Within DFT-r2SCAN, Ga5Al3P8 [R3m] is found to have a directionally averaged hole effective mass (harmonic mean) of 0.328 m_0. Within DFT-HSE06, carbon diselenide (CSe2) [Pa-3, #205] is found to have a calculated E_gap of 3.19 eV. Within DFT-PBEsol, Pt5PbGe [P4/mmm, #123] is found to have a C33 of 276.8 GPa, a C44 of 62.19 GPa, a Hill-averaged Poisson ratio of 0.358, a longitudinal acoustic velocity (polycrystalline average) of 4.022 km/s, a vt (polycrystal) of 1.893 km/s and an elastic Debye temperature θD of 248.6 K. Within LDA+SOC, Sc3CrN [Pm-3m, #221] (remark: not the ground state) is found to have a DOS near EF (about ±0.2 eV) of 1.397 states/eV per atom and a maximum site-projected spin moment of 3.333 μB. Within DFT-r2SCAN, Te2SeSO8 [Cm] (-0.5% uniaxial strain along [010]) is found to have an effective mass of electrons of 0.60 m_0. Within DFT-PBEsol, Cu7Ag [P-6m2] is found to have a heat of formation of 0.06 eV atom⁻¹. VB3 [R-3m, #166] (+0.8% [1-100] uniaxial strain) was studied in DFT-r2SCAN, where its atomic volume equals 7.8 Å³/atom. Within DFT-PBEsol, AISe (AgInSe2) [R-3m, #166] is found to have a C13 of 58.56 GPa, a C33 of 99.16 GPa, a C44 of 12.17 GPa, a Hill-averaged Poisson ratio of 0.383, a longitudinal acoustic velocity (polycrystalline average) of 3.695 km/s and a vt (polycrystal) of 1.612 km/s. Measurements on AgInSe2 (I-42d) find a longitudinal speed of sound of 3.3 km/s (by ultrasonic resonance interference, on a polycrystal) and a transverse speed of sound of 1.51 km/s (by ultrasonic resonance interference, on a polycrystal). ordered ZnS0.5Se0.5 [Cm, #8] (+1% [100] uniaxial strain) was studied in DFT-r2SCAN, where its calculated minimum direct band gap equals 2.177 eV. palladium monosilicide (PdSi) [C2/m, #12] was studied in DFT-r2SCAN, where its average distance from the Pd site to the atoms in its nearest-neighbour shell equals 2.760 angstrom. Al4B3Sb7 [Imm2, #44] was studied in DFT-PBEsol, where its shear modulus (VRH average) equals 40.61 GPa, its aggregate Young's modulus Y (VRH) equals 101.7 GPa, its Hill-averaged Poisson ratio equals 0.252, its empirical-model Hv equals 6.133 GPa and its longitudinal acoustic velocity (polycrystalline average) equals 4.994 km/s. Within DFT-r2SCAN, RuAl2 [I4/mmm] is found to have a reflectance at 589 nm of 43.05 %, a n(589 nm) of 4.622, an imaginary part of the refractive index at 589 nm of 0.925, a n(193 nm) of 2.305 and an imaginary part of the refractive index at 193 nm of 2.476. CoPdAs [F-43m, #216] was studied in DFT (LDA), where its lowest zone-centre optic mode frequency (negative when imaginary) equals 206.8 cm^-1. Within DFT-r2SCAN, Nb5Mn4Ru [P4/mmm, #123] (+1% biaxial strain parallel to (001)) is found to have a strain energy of 4.190 meV atom⁻¹ and a ⟨σ∥⟩ (tension positive) of 4.680 GPa. Within rev-vdW-DF2, MoReTe4 [P-6m2] is found to have a crystallographic density Dx of 8.606 g cm⁻³, an average nearest-neighbor distance of 2.719 angstrom, a lattice parameter a of 3.587 angstrom, a lattice parameter c of 13.72 angstrom and a mean bond length between the Te site and its 3 nearest neighbours of 2.719 angstrom. Within PBEsol+SOC, D03 triiron aluminide (-0.75% [110] uniaxial strain) is found to have a DOS near EF (about ±0.2 eV) of 0.893 states/eV per atom, a maximum site-projected spin moment of 2.301 μB and a largest magnitude of the atomic orbital moment μL of 0.059 μB. When unstrained Fe3Al (D03, Fm-3m) is measured, the ordered moment is 1.46 μB (for Fe, Fe1 site). Within DFT-r2SCAN, HfNb2P [Cmcm] (at 10 GPa) is found to have a lattice parameter a of 3.444 angstrom, a b-axis length of 9.715 angstrom, a lattice parameter c of 7.895 angstrom, a crystallographic density Dx of 9.938 g cm⁻³, an average nearest-neighbor distance of 2.551 angstrom and a smallest first-neighbour distance of hafnium of 2.684 angstrom. Mg2MnCdSeTe3 [Pm, #6] was studied in DFT-HSE06 (remark: not the ground state), where its crystallographic density Dx equals 4.398 g cm⁻³, its average nearest-neighbor distance equals 2.695 angstrom, its lattice parameter a equals 7.318 angstrom, its b-axis length equals 4.493 angstrom, its lattice parameter c equals 7.782 angstrom and its cell angle beta (conventional cell) equals 90.17 degrees. Within DFT-HSE06, MgBeSi2As4 [I-4, #82] (ε_biax = -3% in the (001) plane, all other strains zero) is found to have an average nearest-neighbor distance of 2.292 angstrom, a smallest first-neighbour distance of magnesium of 2.488 angstrom and a distance from Mg to its farthest first-shell neighbor of 2.488 angstrom. Within DFT-HSE06, Hf3Mo2Se9Te [P3m1, #156] (remark: doubtful: it includes the strain energy of another functional's geometry) is found to have a heat of formation of -0.98 eV atom⁻¹. zinc-blende aluminium nitride was studied in G0W0+BSE, where its n(589 nm) with excitonic effects equals 2.189. In experiments on AlN (phase not stated), the refractive index is 2.2 (visible light). Ge3Si4C3 [Cm, #8] was studied in LAK, where its DOS near EF (about ±0.2 eV) equals 0.075 states/eV per atom. Within DFT-r2SCAN, InGa3N2As2 [R3m, #160] (pressure: 4 GPa) (remark: doubtful: the cell's symmetry or starting geometry may have kept it from a lower structure) is found to have an atomic volume of 17.2 Å³/atom. Within DFT-HSE06, NaGaTe2 [P-4m2, #115] (ε_biax = +1% in the (001) plane, all other strains zero) is found to have a calculated E_gap of 1.09 eV. BeCd6Se7 [R3, #146] was studied in PET-OMAD-S+D3(BJ) (machine-learned potential), where its atomic volume equals 25.3 Å³/atom. Co2Cu4AgTi [Pmm2, #25] was studied in DFT-r2SCAN, where its DOS near EF (about ±0.2 eV) equals 0.592 states/eV per atom, its spin polarisation near the Fermi level equals -27.31 % and its maximum site-projected spin moment equals 1.726 μB. Within r2SCAN+SOC, blue gold (AuIn2) (-1.5% [111] uniaxial strain) is found to have an atomic volume of 23.3 Å³/atom. In the lab, unstrained AuIn2 (Fm-3m) shows a volume of 22.91 Å³/atom (diffraction). Within WC, CdAl2O4 [R3m] is found to have a directionally averaged hole effective mass (harmonic mean) of 4.517 m_0. MnFe2SiGe [P2/m] was studied in DFT-HSE06, where its calculated E_gap equals 0.00 eV. Within DFT-r2SCAN, lithium hexafluorohafnate (Li2HfF6) [P-31m, #162] (pressure: 3 GPa) is found to have a lowest zone-centre optic mode frequency (negative when imaginary) of 151.6 cm^-1, an ε∞ (isotropic average) of 2.261, a polarization-averaged long-wavelength refractive index of 1.504 and a birefringence (ne − no) of 0.006. Within DFT-r2SCAN, MgTaCu4 [F-43m] (+1.5% biaxial strain in the (001) plane, other dimensions held) is found to have an average nearest-neighbor distance of 2.585 angstrom, a smallest first-neighbour distance of tantalum of 2.861 angstrom and a distance from Ta to its farthest first-shell neighbor of 3.009 angstrom. Within WC, CuNCO [Cm, #8] (uniaxial [010] strain of +3.6%, laterally clamped) is found to have a calculated E_gap of 2.56 eV.